Q: What does EAM (force field) give for B2 CoFe [Pm-3m] (-1% biaxial strain in the (001) plane)?
A: The mean atomic volume is 11.3 Å3/atom.
Experiment gives unstrained CoFe (Pm-3m) a volume of 11.66 Å³/atom (diffraction).

Q: What does SevenNet-l3i5+D3(BJ) (machine-learned potential) give for tetragonal HgClI [P-4m2, No. 115] (remark: doubtful: it relaxed to a cell whose proportions differ from the given one's by over 8%)?
A: The mean atomic volume is 35.6 Å3/atom.

Q: What does r2SCAN give for tetragonal Sr2FeTaO6 [P4/mmm, No. 123] (-1.6% uniaxial strain along [100])?
A: The mean atomic volume is 12.6 Å3/atom.
In the lab, unstrained Sr2FeTaO6 (P21/c) shows a volume of 12.57 Å³/atom (diffraction).

Q: What does PBE give for orthorhombic HoCr6Al6 [Immm, No. 71]?
A: The mean atomic volume is 14.8 Å3/atom.

Task: estimate the PET-OMAD-S (machine-learned potential) result for ScTaO4 [C2/c] (at 10 GPa).
Answer: mean atomic volume 10.1 Å3/atom

Task: estimate the PBEsol result for tetragonal Fe6CoMnNi2 [P4mm, No. 99] (remark: doubtful).
Answer: mean atomic volume 10.7 Å3/atom

Task: estimate the PET-MAD-S 1.6 (machine-learned potential) result for monoclinic YAl2InN4 [P2/m, No. 10].
Answer: mean atomic volume 10.8 Å3/atom

Q: What does PBEsol give for tetragonal FeCo2Ni [P4/mmm, No. 123]?
A: The mean atomic volume is 10.6 Å3/atom.

Q: What does GFN1-xTB (tight binding) give for trigonal SiGe [P-3m1, No. 164]?
A: The mean atomic volume is 23.0 Å3/atom.

Q: What does LDA give for trigonal Mo2SSe2Te [P3m1, No. 156]?
A: The mean atomic volume is 19.6 Å3/atom.

Task: estimate the PBE result for wurtzite InAs [P63mc].
Answer: mean atomic volume 29.4 Å3/atom
As measured, InAs (F-43m) has a volume of 27.79 Å³/atom (diffraction).

Q: What does PBE give for cubic TiGe [F-43m, No. 216]?
A: The mean atomic volume is 24.9 Å3/atom.